TbNi9In2 (P4/mbm)
functional: GGA-PBE
cell volume per atom: 14 Å3/atom

Li2SbPO6 (R-3, rhombohedral)
functional: PET-MAD-S 1.6 (machine-learned potential)
cell volume per atom: 9 Å3/atom

InGa3Al2N6 (Cm, monoclinic), (001) in-plane biaxial strain of -0.75%
functional: GGA-PBE
cell volume per atom: 12 Å3/atom

PdNiGeSi (Pm, monoclinic), under 6 GPa
functional: MACE-MPA-0 (machine-learned potential)
cell volume per atom: 14 Å3/atom

CoNiGeSi (P21), +2.4% uniaxial strain along [010]
functional: LDA
cell volume per atom: 11 Å3/atom

IrNiCu (P3m1, trigonal)
functional: MACE-MPA-0 (machine-learned potential)
cell volume per atom: 13 Å3/atom

PdIr (R-3m), -1.2% biaxial strain in the (0001) plane
functional: GGA-PBE
cell volume per atom: 15 Å3/atom

ordered TiGe0.5Si0.5 (P4/mmm, tetragonal)
functional: GGA-PBE
cell volume per atom: 15 Å3/atom

Pb2HfSnO6 (P4/mmm, tetragonal)
functional: SevenNet-l3i5 (machine-learned potential)
cell volume per atom: 14 Å3/atom

GeSi2 (C2/m)
functional: PET-OMat-S (machine-learned potential)
cell volume per atom: 21 Å3/atom

rock-salt GeSe (Fm-3m)
functional: r2SCAN+SOC
cell volume per atom: 22 Å3/atom
lab value: GeSe (Pnma): volume = 22.57 Å³/atom (diffraction)

C14 Laves phase TiFe2 (P63/mmc, hexagonal)
functional: GGA-PBE
cell volume per atom: 13 Å3/atom
lab value: volume = 12.89 Å³/atom (diffraction)

FeCo2Pd (C2/m, monoclinic)
functional: GGA-PBEsol
cell volume per atom: 12 Å3/atom

ordered WGe0.5Si1.5 (I41md, tetragonal), under uniaxial strain of -1% in the [001] direction
functional: LDA
cell volume per atom: 14 Å3/atom

Ni2AuIn3 (Cccm), at 2.5 GPa
functional: SevenNet-l3i5 (machine-learned potential)
cell volume per atom: 19 Å3/atom

BaZnF4 (R-3m, rhombohedral)
functional: PET-OMat-S (machine-learned potential)
cell volume per atom: 16 Å3/atom
lab value: BaZnF4 (Cmc21): volume = 14.79 Å³/atom (50 K, diffraction)

ordered Ga1.5Al0.5BN3 (Cm, monoclinic)
functional: PET-MAD-S 1.6+D3(BJ) (machine-learned potential)
cell volume per atom: 13 Å3/atom

LaPbAlSnO6 (F-43m, cubic)
functional: GGA-PBE
cell volume per atom: 12 Å3/atom

rhombohedral BaTiO3 (R3m)
functional: SevenNet-l3i5+D3(BJ) (machine-learned potential)
cell volume per atom: 13 Å3/atom
lab value: volume = 12.84 Å³/atom (diffraction)

Sr2CaOsO6 (Fm-3m, cubic)
functional: GGA-PBEsol
cell volume per atom: 14 Å3/atom

ordered Ge0.4Si0.6 (R3m, rhombohedral)
functional: GGA-PBE
cell volume per atom: 22 Å3/atom

ordered Mo0.25W0.75S2 (R3m, rhombohedral)
functional: GFN1-xTB (tight binding)
cell volume per atom: 17 Å3/atom

Ga2InAsSb2 (Imm2, orthorhombic)
functional: r²SCAN
cell volume per atom: 29 Å3/atom

CsPbFBr2 (P4/mmm, tetragonal), under uniaxial strain of -1.5% in the [110] direction
functional: rev-vdW-DF2
cell volume per atom: 36 Å3/atom